PBE+U gives Cu2CoInF7 [Imma] a net magnetic moment μ of 0.27 Bohr magnetons per atom.
DFT (r2SCAN) gives CoNiCu2 [P4mm] a net magnetic moment μ of 0.57 Bohr magnetons per atom.
DFT (r2SCAN) predicts that Pb2FeSi2O7 [P-42_1m] has a net magnetic moment μ of 0.00 Bohr magnetons per atom.
revPBE predicts that La2RuAlO6 [P4/mmm] (remark: doubtful) has a net magnetic moment μ of 0.07 Bohr magnetons per atom.
rev-vdW-DF2 gives CrFe3Tl2Se4 [P-4m2] a net magnetic moment μ of 0.30 Bohr magnetons per atom.
DFT (PBEsol) gives Ti2ReMoS8 [P3m1] a net magnetic moment μ of 0.00 Bohr magnetons per atom.
DFT (PBEsol) predicts that NaKCoF4 [I4mm] (using the NaKMnF4 cell parameters) has a net magnetic moment μ of 0.43 Bohr magnetons per atom.
DFT (r2SCAN) predicts that CoFe [P4/nmm] has a net magnetic moment μ of 2.21 Bohr magnetons per atom. In the lab, CoFe (Pm-3m) shows a saturation moment per atom of 2.4 μB (nearly complete atomic order).
DFT (PBE) predicts that Mo3Cr3Pb2 [R32] has a net magnetic moment μ of 0.32 Bohr magnetons per atom.
DFT (r2SCAN) predicts that Li2CoCl4 [Cmmm] has a net magnetic moment μ of 0.43 Bohr magnetons per atom. As measured, it has a saturation moment per atom of 0.34 μB (powder, in a saturating field, 2.5 K, SQUID magnetisation at 70 kOe).
DFT (PBE) predicts that Fe6CoPd5 [P4/mmm] has a net magnetic moment μ of 1.70 Bohr magnetons per atom.
revTPSS gives Co3V4Sn4 [P3m1] (using the Co3Ni4Sn4 cell parameters) (remark: doubtful) a net magnetic moment μ of 0.12 Bohr magnetons per atom.
revPBE predicts that cubic perovskite barium ruthenate [Pm-3m] (+2% axial strain in the [111] direction) (remark: doubtful) has a net magnetic moment μ of 0.35 Bohr magnetons per atom. In the lab, unstrained BaRuO3 (3C cubic perovskite, Pm-3m) shows a saturation moment per atom of 0.16 μB.
DFT (PBEsol) gives Co5AgSn2 [Amm2] (at a pressure of 5 GPa) (remark: doubtful) a net magnetic moment μ of 0.53 Bohr magnetons per atom.
SCAN gives Fe5Mn3 [Im-3m] a net magnetic moment μ of 1.87 Bohr magnetons per atom.
DFT (r2SCAN) predicts that Li2CrSe2 [P-4m2] has a net magnetic moment μ of 0.80 Bohr magnetons per atom.
DFT (PBEsol) gives HfVN2F2 [Pm] (strained +0.75% in shear between [100] and [010]) a net magnetic moment μ of 0.17 Bohr magnetons per atom.
DFT (PBE) predicts that Cr6PAs5 [R32] has a net magnetic moment μ of 1.09 Bohr magnetons per atom.
DFT (PBE) predicts that VPtSi [F-43m] has a net magnetic moment μ of 0.33 Bohr magnetons per atom.
DFT (PBEsol) predicts that Mn3GaN (manganese gallium nitride) [Pm-3m] ((001) plane strained biaxially by +1.5%) has a net magnetic moment μ of 0.61 Bohr magnetons per atom.
DFT (PBE) gives Ti4Co5Ni [P4/mmm] a net magnetic moment μ of 0.09 Bohr magnetons per atom.
DFT (PBEsol) gives ZrTiCrC [P-6m2] a net magnetic moment μ of 0.55 Bohr magnetons per atom.
DFT (PBE) gives Ti2YScO6 [P3m1] (at a pressure of 1.5 GPa) a net magnetic moment μ of 0.20 Bohr magnetons per atom.
DFT (LDA) gives RhNi [R-3m] a net magnetic moment μ of 0.09 Bohr magnetons per atom.